Calculated properties

Within PET-OMat-S (machine-learned potential), KFe2Se3 (Cmcm) is found to have a cell volume per atom of 25 Å³ per atom.
Ti$_{2}$MoN$_{3}$ (P$\bar{3}$m1) was studied in PBEsol, where its cell volume per atom equals 9 Å³ per atom.
Within MACE-MPA-0 (machine-learned potential), CuAl$_{3}$ (P4/mmm) is found to have a cell volume per atom of 15 Å³ per atom.
Within optB88-vdW, TiNbAl6 (C2/m) is found to have a cell volume per atom of 16 Å³ per atom.
Within PBE, Sc2In2AlBN6 (Cm) is found to have a cell volume per atom of 12 Å³ per atom.
SnSeTe (P$\bar{3}$m1) was studied in r2SCAN+rVV10, where its cell volume per atom equals 29 Å³ per atom.
BaAlSiH (P3m1) (biaxial ε$_{∥}$ = -2.4%, (0001) plane) was studied in PBE, where its cell volume per atom equals 21 Å³ per atom.
In the lab, unstrained S (Fddd) shows a volume of 25.76 Å³/atom (298 K, diffraction). sulfur (Pbam) (under uniaxial strain of +2% in the [001] direction) was studied in PBE+D3(BJ), where its cell volume per atom equals 21 Å³ per atom.